DFT results

* NiCuMg (space group P3m1): r²SCAN formation energy from the elements 0.15 eV atom⁻¹
* PdFeSc (space group Imma): SCAN density of states N(E) averaged over approximately EF ± 0.2 eV 0.699 states/eV per atom, spin polarization ratio near the Fermi energy -25.08 %, maximum site-projected spin moment 2.854 μ_B
* beta-GeBr₄, external pressure of 3 GPa: revTPSS (remark: doubtful) average electron effective mass 2.14 m_e
* ordered W₀.₅Mo₀.₅ (space group Ama2), ε_biax = +0.8% in the (010) plane: r²SCAN volume 16.2 A^3/atom
* Co₃RhSi₄ (space group R3): MACE-MPA-0 (machine-learned potential) (remark: without LO-TO splitting) ω_max(Γ) 419 cm^-1
* ordered ZnS₀.₅Se₀.₅ (space group P3m1), external pressure of 1 GPa: r²SCAN+D3(BJ) (remark: without LO-TO splitting) ω_max(Γ) 345 cm^-1
* Mn2SeTe (space group P-6m2), -3.6% uniaxial strain along [0001]: GGA-PBE (remark: doubtful) density of states N(E) averaged over approximately EF ± 0.2 eV 0.255 states/eV per atom
* Pd2Si (space group P63/mmc), at 10 GPa: MACE-MPA-0 (machine-learned potential) volume 13.7 A^3/atom [expt.: Pd2Si (P-62m) at ambient pressure: volume = 13.94 Å³/atom (diffraction)]
* In2GaAlO6 (space group P-6m2): GGA-PBEsol modulus of rigidity (Hill average) 82.79 GPa, VRH Young's modulus 217.1 GPa, single-crystal elastic constant C11 287.7 GPa, single-crystal elastic constant C12 152.8 GPa, single-crystal elastic constant C13 136.0 GPa
* Sc3AlO6 (space group Cm): MACE-MPA-0 (machine-learned potential) lowest optical phonon frequency at Γ (imaginary shown as negative) -59.19 cm^-1
* Al₂Ni₉Ge (space group P3̄m1): SevenNet-l3i5 (machine-learned potential) formation energy from the elements -0.41 eV atom⁻¹
* SnCuO₂, 2D sheet: GGA-PBEsol (remark: doubtful) vacuum work function 5.15 eV
* TiO2 (space group P42/nmc): LAK volume 10.1 A^3/atom [expt.: TiO2 (P42/mnm): volume = 10.39 Å³/atom (diffraction)]
* PbZrBa₂O₆ (space group Fm3̄m): optB88-vdW average electron effective mass 0.37 m_e
* Zr₂ScKO₆ (space group Amm2): SevenNet-0+D3(BJ) (machine-learned potential) lowest optical phonon frequency at Γ (imaginary shown as negative) -68.67 cm^-1
* BiSnSbTe₄, 2D sheet, ε_biax = -1.5% in plane: PET-OMAD-S (machine-learned potential) lowest optical phonon frequency at Γ (imaginary shown as negative) 28.62 cm^-1